When tetragonal KGaGeO$_{4}$ (#82) (uniaxial strain ∥ [110]: -1%) is calculated with DFT (PBEsol), the theoretical band-gap energy is 2.2 eV.

When rhombohedral MgBe$_{4}$SSe$_{4}$ (#160) (+3% equibiaxial strain in (10$\bar{1}$0)) is calculated with DFT (r2SCAN), the cell volume per atom is 19 Å³/atom.

We ran GW (G0W0 from PBE) on trigonal HfSnSe$_{4}$ (#164) (+2% equibiaxial strain in (0001)) and found that its theoretical min. direct gap is 1.655 eV.

When C10H12N2O8S2 (P-1) (at 1.5 GPa) is calculated with r2SCAN+D3(BJ), the longest H bond length in the first coordination shell is 1.080 angstrom and the (V − V$_{0}$)/V$_{0}$ is -7.127 %.

When trigonal MgHg$_{2}$SSe$_{2}$ (#156) is calculated with vdW-DF-cx, the electronic density of states near the Fermi level (within about 0.2 eV) is 0.344 states/eV per atom.

When cubic Hf$_{4}$IrRh$_{3}$As$_{4}$ (#215) is calculated with DFT (PBEsol) (remark: doubtful: the gap is so narrow that the bands may be inverted), the directionally averaged hole effective mass (harmonic mean) is 0.197 m₀.

Experiment gives WO2 (P21/c) a volume of 11.09 Å³/atom (diffraction). When orthorhombic tungsten dioxide (#60) is calculated with r2SCAN+rVV10, the cell volume per atom is 11 Å³/atom.

We ran DFT (r2SCAN) on monoclinic BeCuGaSe$_{3}$ (#9) (-0.5% equibiaxial strain in (001)) and found that its theoretical min. direct gap is 1.372 eV.

Experimentally, SiSe2 (phase not stated) has a band gap of 2.4 eV. When orthorhombic silicon diselenide (#20) is calculated with HSE06+D3(BJ), the theoretical band-gap energy is 2.6 eV.

When tetragonal Ti$_{2}$MoGa$_{2}$ (#127) is calculated with PET-OMat-S (machine-learned potential), the stiffness matrix element C11 is -296.6 GPa, the stiffness matrix element C12 is 670.5 GPa, the stiffness matrix element C13 is 90.65 GPa, the stiffness matrix element C33 is 207.8 GPa and the stiffness matrix element C44 is 94.84 GPa.

When Nb3MnSi2Sn2 (P-6m2) (on the lattice of Nb3TiSi2Sn2) is calculated with HSEsol, the total magnetic moment per atom is 0.3 μB/atom.

When monoclinic Y$_{4}$N$_{2}$STe$_{2}$ (#12) (uniaxial strain ∥ [001]: -0.8%) is calculated with DFT (PBEsol), the cell volume per atom is 23 Å³/atom.

We ran DFT (PBEsol) on cubic ScAuLiAl (#216) and found that its theoretical band-gap energy is 0.4 eV.

When monoclinic Lu$_{2}$C$_{2}$N$_{4}$O (#15) (-1% equibiaxial strain in (001)) is calculated with DFT (r2SCAN), the E$_{strained}$ − E$_{unstrained}$ is 2.158 meV atom⁻¹ and the mean in-plane stress σ$_{∥}$ (positive = tensile) is -2.495 GPa.

We ran DFT (PBEsol) on orthorhombic Ag$_{3}$CuRu$_{2}$ (#38) ((001) in-plane biaxial strain of +1.5%, no out-of-plane cell relaxation) and found that its total magnetic moment per atom is 0.0 μB/atom.

We ran HSE06+D3 on tetragonal CClN (#107) (remark: doubtful) and found that its directionally averaged hole effective mass (harmonic mean) is 1.754 m₀.

We ran PET-OMat-S (machine-learned potential) on monoclinic W$_{3}$SSe$_{5}$ (#8) (remark: doubtful: it includes the strain energy of another functional's geometry) and found that its E$_{f}$ is -0.6 eV per atom.

When triclinic Ag$_{3}$AuHg$_{2}$O$_{8}$ (#2) is calculated with DFT (PBEsol), the cell volume per atom is 13 Å³/atom.

When triclinic ordered AlTa$_{0.5}$Nb$_{0.5}$O$_{4}$ (#2) is calculated with DFT (PBEsol), the electron band mass is 1.60 m₀.

When trigonal BaPbTeO$_{6}$ (#149) is calculated with DFT-LDA (remark: doubtful: it includes the strain energy of another functional's geometry), the E$_{f}$ is -1.8 eV per atom.

We ran hybrid DFT (HSE06) on Rh6SnPb (C2/m) (Cmmm order) and found that its electronic density of states near the Fermi level (within about 0.4 eV) is 0.762 states/eV per atom.

We ran PET-MAD-S 1.6 (machine-learned potential) on monoclinic Cu$_{2}$SiSe$_{3}$ (#14) (-1.5% equibiaxial strain in (001)) and found that its E$_{strained}$ − E$_{unstrained}$ is 2.557 meV atom⁻¹ and its mean in-plane stress σ$_{∥}$ (positive = tensile) is -1.273 GPa.

When cubic NaYCo$_{4}$O$_{8}$ (#216) is calculated with DFT (PBEsol) (remark: doubtful), the directionally averaged hole effective mass (harmonic mean) is 5.401 m₀.

When KCaNb2O6 (Cmmm) (+3% shear strain between [010] and [001]) is calculated with SevenNet-0 (machine-learned potential), the E$_{strained}$ − E$_{unstrained}$ is 2.174 meV atom⁻¹ and the shear stress is 1.778 GPa.